- tetragonal gallium germanide Ga3Ge2 [P4/mbm], keeping the Hf3Ge2 lattice: r²SCAN (remark: doubtful) density of states within about 0.2 eV of the Fermi energy 0.462 states/eV per atom
- tetragonal sodium gadolinium titanium oxide Na2Gd2Ti3O10 [I4/mmm]: PBE+U largest atomic spin magnetic moment 6.840 Bohr magnetons
- rhombohedral intermetallic Y3Pd4 [R-3]: LDA density of states within about 0.4 eV of the Fermi energy 0.497 states/eV per atom
- α-germanium monosulfide: r²SCAN+rVV10 bulk modulus K 30 GPa; vs experimental value: bulk modulus = 40.7 GPa (alpha-SnS type)
- orthorhombic lead zirconium tin oxide Pb2ZrSnO6 [Pmm2]: PBE m_e* 0.44 m₀
- orthorhombic intermetallic MnFe2Co3Ni6 [Pmm2], keeping the MnFe2Pt3Ni6 lattice: PBE density of states within about 0.4 eV of the Fermi energy 0.966 states/eV per atom, spin polarisation of the electronic states near the Fermi level -49.64 %, largest atomic spin magnetic moment 3.382 Bohr magnetons
- hexagonal tungsten zirconium sulfide WZrS4 [P-6m2], biaxial ε_∥ = -1.5%, (0001) plane: PBE+D3(BJ) V/N 18.9 Å^3/atom
- monoclinic In4AlGaAs2Sb4 [Cm], biaxial ε_∥ = -0.5%, (010) plane: PBEsol strain energy 0.475 meV per atom, half-trace of the in-plane stress tensor (compression negative) -0.482 GPa
- rutile niobium dioxide, at a pressure of 2 GPa: SevenNet-l3i5 (machine-learned potential) V/N 12.1 Å^3/atom; vs experimental value: NbO2 (I41/a) at ambient pressure: volume = 11.69 Å³/atom (diffraction)
- monoclinic copper bismuth sulfide Cu2BiS3 [P21/c], [100] axis strained uniaxially by +0.75%: PBEsol lattice parameter a 6.864 Å, b 6.558 Å, unit-cell edge length c 12.85 Å, crystallographic density D_x 5.693 g/cm^3, mean distance to the closest neighbouring atom 2.263 Å, shortest S–X distance (X in the first shell) 2.120 Å
- orthorhombic cadmium mercury beryllium selenide CdHgBe3Se5 [Imm2]: PBE E_form -0.57 eV per atom
- In2Al3P5 [Imm2]: GFN1-xTB (tight binding) (remark: without LO-TO splitting) highest Γ-point phonon frequency 392 cm^-1
- tetragonal zirconium tungsten nitride ZrWN2 [P4/mmm], at a pressure of 1.5 GPa: PBEsol theoretical band gap 0.00 eV
- rhombohedral Ca3SbPO8 [R3m]: HSE06@PBE theoretical band gap 4.92 eV
- Ti5NiBSi2 [Amm2]: WC density of states within about 0.2 eV of the Fermi energy 0.948 states/eV per atom
- rhombohedral ordered Ge0.75Sn0.25 [R3m], [11-20] axis strained uniaxially by +3%: PBE density of states within about 0.2 eV of the Fermi energy 0.086 states/eV per atom, strain energy 5.851 meV per atom, uniaxial stress (tension positive) 2.352 GPa
- cubic iron palladium (FePd) [Pm-3m]: revPBE (remark: not the ground state) magnetic moment per atom 1.71 μB/atom; vs experimental value: Fe0.5Pd0.5 (alloy, Fm-3m): saturation moment per atom = 1.586 μB
- trigonal Ti2NbCAs2 [P3m1]: PBEsol crystallographic density D_x 6.639 g/cm^3, mean distance to the closest neighbouring atom 2.371 Å, lattice parameter a 3.317 Å, unit-cell edge length c 9.199 Å, average of the 6 shortest interatomic distances from the As site 2.597 Å
- orthorhombic potassium triselenide (K2Se3) [Cmc21], -3% biaxial strain in (010), no Poisson relaxation: CHGNet 0.3.0 (machine-learned potential) (remark: doubtful: it relaxed to a cell whose proportions differ from the given one's by over 8%; without LO-TO splitting) highest Γ-point phonon frequency 168 cm^-1
- hexagonal cadmium indium tin oxide CdIn2SnO6 [P-6m2]: rev-vdW-DF2 (remark: doubtful: it includes the strain energy of another functional's geometry) E_form -1.44 eV per atom
- PtPdNi2Ge4 [Pm], -1% biaxial strain in the (001) plane: WC (remark: doubtful: the average over energy may be far from the value at the Fermi level itself, and can even change the other way) density of states within about 0.2 eV of the Fermi energy 0.316 states/eV per atom
- monoclinic ordered CdIn0.5Al1.5O4 [Cm]: SevenNet-0 (machine-learned potential) E_form -2.10 eV per atom
- monoclinic Ga6SbPTe4 [C2/m]: PBE E_form -0.13 eV per atom
- monoclinic ordered Cd0.375Zn0.625S0.625Se0.375 [Cm], [010] axis strained uniaxially by -0.8%: PBE V/N 23.5 Å^3/atom